compound & symmetry & system & theory & volume [Å³ per atom] & lab value \\
\hline
AgSb$_3$ & #221 & - & PET-OMat-S (machine-learned potential) & 25.6 & - \\
Hf$_2$Si$_3$CGe$_4$ & #160 & - & PET-MAD-S 1.6 (machine-learned potential) & 17.8 & - \\
TaCuAl$_{10}$ & #148 & uniaxially strained by +2% along [0001] & EAM (force field) & 16.6 & - \\
FeB-type TiSi & Pnma & - & SevenNet-l3i5 (machine-learned potential) & 14.9 & - \\
GdScSb$_4$ & #38 & - & PET-OMat-S (machine-learned potential) & 26.2 & - \\
Rh$_2$Co$_4$Ni & #44 & biaxially strained by -0.8% in the (100) plane & PBE & 11.9 & - \\
Li$_2$AuSb & #216 & - & PET-OMat-S (machine-learned potential) & 18.0 & volume 16.71 Å³/atom (diffraction) \\
LiNbO$_3$ & #12 & uniaxially strained by -0.8% along [010] & LDA & 11.3 & unstrained LiNbO3 (R3c): volume 10.63 Å³/atom (293 K, diffraction) \\
rock-salt ScN & - & uniaxially strained by -2.4% along [110] & PET-MAD-S 1.6 (machine-learned potential) & 11.1 & unstrained ScN (Fm-3m): volume 11.39 Å³/atom (diffraction) \\
SrPbCl4 & R-3m & +1.5% uniaxial strain along [11-20] & PBE & 29.3 & - \\
ordered Si$_{0.5}$Sn$_{0.5}$ & #160 & - & MACE-MPA-0 (machine-learned potential) & 27.3 & - \\
V6As3P & Cmc21 & - & PBE & 14.4 & - \\
ordered Ta$_{0.4}$Nb$_{0.6}$C & #166 & - & PBEsol & 11.0 & - \\
Sc2AlGaN4 & Pmmm & - & r²SCAN & 10.3 & - \\
CaTaFe$_4$ & #216 & - & MACE-MPA-0 (machine-learned potential) & 14.6 & - \\
RuCoSi$_2$ & #123 & - & PBE & 11.7 & - \\
B20 CoSi & #198 & biaxially strained by -3% in the (001) plane & PET-MAD-S 1.6 (machine-learned potential) & 10.1 & - \\
K$_2$TiF$_6$ & #164 & - & PBEsol & 14.4 & volume 14.63 Å³/atom (diffraction) \\
ordered Hf$_{1.5}$Zr$_{1.5}$Al$_3$C$_5$ & #156 & biaxially strained by +4.5% in the (11$\bar{2}$0) plane & PBE & 13.0 & - \\
2H-WSe$_2$ & - & biaxially strained by -0.5% in the (0001) plane & PBE+D3(BJ) & 19.7 & unstrained WSe2 (P63/mmc): volume 20.15 Å³/atom (diffraction) \\
Ta$_2$Mo$_2$O$_{11}$ & #166 & - & PBE+D3(BJ) & 15.7 & - \\
Ge$_2$SbAsSe$_5$ & #156 & - & rev-vdW-DF2 & 23.9 & - \\
MgCdSSe & R3m & -1.2% uniaxial strain along [0001] & PBEsol & 25.2 & - \\
Pb$_3$Zn$_2$SeTe$_4$ & #12 & - & r²SCAN & 32.3 & - \\